1. SrHOBr (space group P63mc): vdW-DF2 bulk modulus B_0 35 GPa
2. CaP₃ (space group C2/m, #12), with the lattice vectors of BaP₃: DFT (LDA) calculated E_gap 0.65 eV
3. Li₃PO₄ (space group I4̄2m, #121): DSH calculated E_gap 10.70 eV [experiment: Li3PO4 (γ, Pnma): band gap = 8.0 eV (single crystal)]
4. GaAgSe₂O₈ (space group C2/m, #12), -3% (001) biaxial strain, out-of-plane dimension fixed: DFT-PBEsol lowest ω_opt(Γ) (< 0 if imaginary) 32.55 cm-1
5. Sc₂NS (space group R3̄m, #166): DFT-PBEsol direction-averaged ρλ 14.07 10⁻¹⁶ Ω m², basal-plane resistivity scaling figure of merit (ρ_0λ) 11.69 10⁻¹⁶ Ω m², ρ × λ parallel to the c axis 23.79 10⁻¹⁶ Ω m², polycrystalline Poisson's ratio ν (Hill average) 0.213, longitudinal sound velocity v_l (polycrystalline) 8.465 km s⁻¹, polycrystalline shear wave velocity 5.112 km s⁻¹
6. ordered In₀.₂Ga₀.₈N (space group Imm2, #44): DFT (r2SCAN) (remark: without LO-TO splitting) top zone-centre optical mode 690 cm-1
7. alpha-Bi2SeO5 (space group Aem2), +0.8% uniaxial strain along [001]: MACE-MPA-0+D3(BJ) (machine-learned potential) E_strain 0.288 meV/atom, stress along the uniaxial loading direction (positive for tension) 0.719 GPa
8. Zn₃SnSe₂Te₂ (space group Amm2, #38): vdW-DF3-opt1 ΔH_f -0.39 eV/atom
9. Hf₃Se₂ (space group I4/mmm, #139): LAK DOS within ~0.2 eV of E_F 0.279 states/eV per atom
10. TiAlC2 (space group P4/mmm): hybrid DFT (HSE06) average volume per atom 9.9 Å^3/atom
11. Sn₂Zn₃SiP₆ (space group C2, #5), with the lattice vectors of Zn₃SiGe₂P₆: DFT (r2SCAN) average nearest-neighbor distance ⟨d_NN⟩ 2.283 Å, mean distance between the tin site and the 4 closest atoms 2.459 Å
12. PoGa₂Te₄ (space group I4/m, #87): DFT-PBEsol (remark: doubtful) average ε_∞ 16.09, long-wavelength refractive index n_∞ averaged over polarisation directions 4.011
13. RhPt2Al4 (space group R-3m): hybrid DFT (HSE06) DOS within ~0.2 eV of E_F 0.113 states/eV per atom
14. ScSi₂ (space group P6/mmm, #191): MACE-MPA-0 (machine-learned potential) average volume per atom 16.9 Å^3/atom [experiment: volume = 14.97 Å³/atom (diffraction)]
15. Co₂Ru₃Mo (space group P6̄m2, #187): DFT-PBEsol ΔH_f 0.15 eV/atom
16. YCsTe₂ (space group P6₃/mmc, #194): AK13 hole effective mass (harmonic mean over directions) 0.662 m0
17. CuAlTe2 (space group R3m), +4.5% uniaxial strain along [1-100]: PET-OMAD-S (machine-learned potential) lowest ω_opt(Γ) (< 0 if imaginary) 36.56 cm-1
18. Ge₂Sb₂S₂Te₃ (space group R3m, #160): rVV10 lowest ω_opt(Γ) (< 0 if imaginary) 27.09 cm-1
19. alpha-Cr₂Ti, (001)-plane biaxial strain: -1.5%: DFT-PBEsol lowest ω_opt(Γ) (< 0 if imaginary) 233.3 cm-1
20. W₂ZrTa₃ (space group P4/mmm, #123), under uniaxial strain of +1% in the [001] direction: DFT (r2SCAN) average volume per atom 18.1 Å^3/atom
21. Sn₂Ir₂Zn (space group P3̄m1, #164), with the lattice vectors of MgIr₂Sn₂: DFT (r2SCAN) lowest ω_opt(Γ) (< 0 if imaginary) 58.84 cm-1
22. Sn5Si2C (space group P3m1): hybrid DFT (HSE06) lowest ω_opt(Γ) (< 0 if imaginary) 34.99 cm-1
23. InSb, (111)-plane biaxial strain: +1.5%: DFT (r2SCAN) average volume per atom 36.0 Å^3/atom [experiment: unstrained InSb (F-43m): volume = 33.98 Å³/atom (diffraction)]
24. ZrSc₃As₂ (space group P4̄m2, #115): DFT (LDA) DOS within ~0.2 eV of E_F 0.848 states/eV per atom